Formula & Space group & System & Functional & Result & measured \\
\hline
face-centered cubic Li & - & +3.6% biaxial strain parallel to (110), zero out-of-plane strain & DFT (PBEsol) & near-Fermi-level density of states (DOS, window half-width ≈ 0.2 eV) 0.502 states/eV per atom; Fermi velocity averaged over the Fermi surface 8.039 10⁵ m/s; direction-averaged ω$_{p}$ 6.489 eV; ρ$_{0λ}$ averaged over transport directions 9.953 10⁻¹⁶ Ω m²; energy relative to the unstrained structure 4.671 meV atom⁻¹; direction-averaged in-plane stress σ$_{ip}$ (positive for tension) 0.987 GPa & unstrained Li (Im-3m): plasma energy 6.4 eV (Drude fit to optical data) \\
BN & P-6m2 & - & DFT (PBEsol) & near-Fermi-level density of states (DOS, window half-width ≈ 0.2 eV) 0.212 states/eV per atom; Fermi velocity averaged over the Fermi surface 8.854 10⁵ m/s; energy relative to zinc blende 2475 meV atom⁻¹ & - \\
AsMo$_{2}$P & P-6m2 & - & DFT (PBEsol) & near-Fermi-level density of states (DOS, window half-width ≈ 0.2 eV) 0.431 states/eV per atom; Fermi velocity averaged over the Fermi surface 5.707 10⁵ m/s; VRH shear modulus G 128.8 GPa; VRH Young's modulus 323.3 GPa; elastic modulus C$_{11}$ 325.8 GPa; elastic modulus C$_{12}$ 125.0 GPa & - \\
N$_{4}$Nb$_{3}$Ta & P-6m2 & - & DFT (r2SCAN) & near-Fermi-level density of states (DOS, window half-width ≈ 0.2 eV) 0.170 states/eV per atom; VRH shear modulus G 218.2 GPa; VRH Young's modulus 539.3 GPa; elastic modulus C$_{11}$ 634.0 GPa; elastic modulus C$_{12}$ 226.6 GPa; elastic modulus C$_{13}$ 166.1 GPa & - \\
δ-NW & P-6m2 & at the lattice parameters of WC & DFT (r2SCAN) & near-Fermi-level density of states (DOS, window half-width ≈ 0.2 eV) 0.487 states/eV per atom; Fermi velocity averaged over the Fermi surface 7.205 10⁵ m/s & - \\
Ge$_{2}$NbRu & I-4m2 & - & DFT (PBEsol) & near-Fermi-level density of states (DOS, window half-width ≈ 0.2 eV) 0.747 states/eV per atom; Fermi velocity averaged over the Fermi surface 4.018 10⁵ m/s & - \\
In & I4/mmm & +1.5% biaxial strain parallel to (001), zero out-of-plane strain & DFT-LDA & near-Fermi-level density of states (DOS, window half-width ≈ 0.2 eV) 0.457 states/eV per atom; Fermi velocity averaged over the Fermi surface 14.59 10⁵ m/s; direction-averaged ω$_{p}$ 10.25 eV; intraband plasma energy for polarisation parallel to the basal plane 10.34 eV; c-axis unscreened plasma energy 10.08 eV; ρ$_{0λ}$ averaged over transport directions 7.338 10⁻¹⁶ Ω m² & unstrained In (I4/mmm): plasma energy 10.9 eV (unrestricted Drude plus two-Lorentz fit) \\
C$_{3}$Hf$_{2}$Zr & P-3m1 & at the lattice parameters of ZrTa$_{2}$C$_{3}$ & r2SCAN+rVV10 & near-Fermi-level density of states (DOS, window half-width ≈ 0.2 eV) 0.122 states/eV per atom & - \\
Li3Ga2 & R-3m & - & DFT (PBE) & near-Fermi-level density of states (DOS, window half-width ≈ 0.2 eV) 0.182 states/eV per atom & - \\
bcc W & - & - & DFT (PBEsol) & near-Fermi-level density of states (DOS, window half-width ≈ 0.2 eV) 0.450 states/eV per atom; Fermi velocity averaged over the Fermi surface 8.221 10⁵ m/s; VRH shear modulus G 157.3 GPa; VRH Young's modulus 406.8 GPa; elastic modulus C$_{11}$ 547.7 GPa; elastic modulus C$_{12}$ 216.9 GPa & shear modulus 160.6 GPa (bcc), Young's modulus 406 GPa (wire), C11 523 GPa (single crystal, 293 K), C12 200 GPa (single crystal, 298 K) \\
α-B$_{2}$Mo & P6/mmm & - & DFT (r2SCAN) & near-Fermi-level density of states (DOS, window half-width ≈ 0.2 eV) 0.475 states/eV per atom; Fermi velocity averaged over the Fermi surface 6.714 10⁵ m/s & - \\
BInP$_{2}$ & P3m1 & at the lattice parameters of GaBP$_{2}$ & DFT (PBEsol) & near-Fermi-level density of states (DOS, window half-width ≈ 0.2 eV) 0.200 states/eV per atom; Fermi velocity averaged over the Fermi surface 3.779 10⁵ m/s & - \\
niccolite (AsNi) & - & +2% biaxial strain parallel to (11-20), zero out-of-plane strain & DFT (PBE) & near-Fermi-level density of states (DOS, window half-width ≈ 0.2 eV) 0.609 states/eV per atom; Fermi velocity averaged over the Fermi surface 5.551 10⁵ m/s; energy relative to the unstrained structure 10.22 meV atom⁻¹; direction-averaged in-plane stress σ$_{ip}$ (positive for tension) 5.306 GPa & - \\
NbC & Cmcm & - & DFT (PBE) & near-Fermi-level density of states (DOS, window half-width ≈ 0.2 eV) 0.363 states/eV per atom; Fermi velocity averaged over the Fermi surface 5.527 10⁵ m/s & - \\
Heusler ZrCu2Al & Fm-3m & - & DFT (r2SCAN) & near-Fermi-level density of states (DOS, window half-width ≈ 0.2 eV) 0.295 states/eV per atom; Fermi velocity averaged over the Fermi surface 7.592 10⁵ m/s; VRH shear modulus G 54.23 GPa; VRH Young's modulus 144.2 GPa; elastic modulus C$_{11}$ 189.6 GPa; elastic modulus C$_{12}$ 116.1 GPa & - \\
CInTi$_{2}$ MAX phase & - & -1% isotropic strain within the (0001) plane & DFT (PBE) & near-Fermi-level density of states (DOS, window half-width ≈ 0.2 eV) 0.304 states/eV per atom & - \\